Calculated properties

Q: What does GGA-PBEsol give for chalcopyrite silver aluminum sulfide (#122) (at 3 GPa)?
A: The calculated VBM–CBM gap is 1.96 eV.
Experimentally, AgAlS2 (chalcopyrite, I-42d) at ambient pressure has a band gap of 3.13 eV.

Task: estimate the mBJ result for BaSr2Ti3O9 (P-3m1) (+2.4% uniaxial strain along [11-20]).
Answer: calculated minimum vertical band gap 2.885 eV

Task: estimate the WC result for Zr3O (#182) (+1% biaxial strain in the (0001) plane).
Answer: density of states within about 0.2 eV of the Fermi energy 0.722 states/eV per atom

Q: What does HSE give for Hf3ZrPd4Ge4 (#8) (+1% uniaxial strain along [100], other dimensions held)?
A: The calculated VBM–CBM gap is 0.00 eV.

Q: What does r²SCAN give for CuHSe (#40)?
A: The threshold energy for strong absorption (10 per micrometer) is 2.018 eV, the 589 nm reflectivity is 32.35 %, the index of refraction n for 589 nm light is 3.497, the k at 589 nm is 0.674, the index of refraction n for 193 nm light is 2.351 and the k at 193 nm is 1.196.

Task: estimate the r²SCAN result for CdMoN2 (P63mc) (-0.5% uniaxial strain along [0001]).
Answer: mean transverse strain ε_trans 0.072 %

Q: What does MACE-MPA-0 (machine-learned potential) give for RbCsO6 (#65) (remark: doubtful: it relaxed to a cell whose proportions differ from the given one's by over 8%; without LO-TO splitting)?
A: The top zone-centre optical mode is 1245 cm^-1.

Task: estimate the GGA-PBEsol result for LiZrNO (#59) (remark: without LO-TO splitting).
Answer: top zone-centre optical mode 594 cm^-1

Q: What does r²SCAN give for matlockite-type gadolinium oxychloride (-3% uniaxial strain along [001])?
A: The magnetic moment per atom is 2.33 μ_B/atom.

Task: estimate the r²SCAN result for carbon diselenide (CSe2) (#136) (started as P42/mnm) (remark: doubtful: it includes the strain energy of another functional's geometry).
Answer: formation enthalpy 0.64 eV/atom

Task: estimate the HSE result for cubic Laves phase yttrium dialuminide.
Answer: calculated VBM–CBM gap 0.00 eV
When it is measured, the band gap is 0 eV (a metal, no gap).

Task: estimate the PBEsol+SOC result for CeLi2Zn3 (#191).
Answer: calculated VBM–CBM gap 0.00 eV

Q: What does r²SCAN give for Lu2Zr2S7 (Fd-3m) (on the lattice of La2Zr2S7)?
A: The G_VRH is 23.99 GPa, the Hill-averaged Young's modulus is 63.61 GPa, the elastic modulus C11 is 122.0 GPa, the elastic modulus C12 is 30.32 GPa and the elastic modulus C44 is 15.07 GPa.

Q: What does BLYP give for CuGaSi2O6 (R3) (-2% biaxial strain in the (0001) plane)?
A: The E_strain is 10.50 meV per atom and the average of the two in-plane principal stresses (tension taken as positive) is -8.911 GPa.

Q: What does GGA-PBEsol give for LuYAsSb (#160) (on the lattice of LaYAsSb)?
A: The elastic modulus C33 is 87.68 GPa, the elastic modulus C44 is 40.95 GPa, the ν (Hill average) is 0.184, the polycrystalline longitudinal sound velocity is 3.700 km s⁻¹, the vt (polycrystal) is 2.302 km s⁻¹ and the elastic-constant Debye temperature TD is 247.5 K.

Task: estimate the evGW0@r²SCAN result for La4PdO8 (#65).
Answer: calculated minimum vertical band gap 3.479 eV

Q: What does HSE06+BSE give for η-uranium trioxide (remark: doubtful)?
A: The binding energy E_bind of the lowest momentum-direct exciton is 0.806 eV, the spectral position of the lowest-energy bright exciton is 3.195 eV and the 589 nm refractive index with excitonic contributions included is 2.475.

Task: estimate the HISS result for V5W3Pd4 (#107) (I4mm order with 50% unlike pairs).
Answer: density of states within about 0.4 eV of the Fermi energy 0.449 states/eV per atom

Q: What does vdW-DF-cx give for MnIn12 (#204)?
A: The density of states within about 0.4 eV of the Fermi energy is 0.520 states/eV per atom, the near-EF spin polarization is -19.14 % and the largest local magnetic moment (spin contribution) is 3.723 μB.

Task: estimate the r²SCAN result for NaRuBiSbO6 (#146) (+2.4% biaxial strain in the (0001) plane, other dimensions held).
Answer: density of states within about 0.2 eV of the Fermi energy 0.438 states/eV per atom, near-EF spin polarization -100 %, largest local magnetic moment (spin contribution) 0.838 μB, E_strain 14.77 meV per atom and average of the two in-plane principal stresses (tension taken as positive) 7.387 GPa

Task: estimate the TPSS result for MgAl (#12) (on the lattice of MgGa) (remark: doubtful).
Answer: mean Fermi speed 10.39 10⁵ m/s

Q: What does MS2 give for zinc blende titanium nitride (remark: doubtful: it includes the strain energy of another functional's geometry)?
A: The formation enthalpy is -1.48 eV/atom.
In the lab, TiN (Fm-3m) shows a formation enthalpy of -80 kcal/mol, or -1.73 eV/atom (298 K).

Task: estimate the r²SCAN result for La4SnSiGe4 (P4/m).
Answer: volume per atom 25.5 A^3/atom

Q: What does HSE give for Be3HgS4 (#215) (on the lattice of Be3HgSe4)?
A: The electron effective mass is 0.21 mₑ.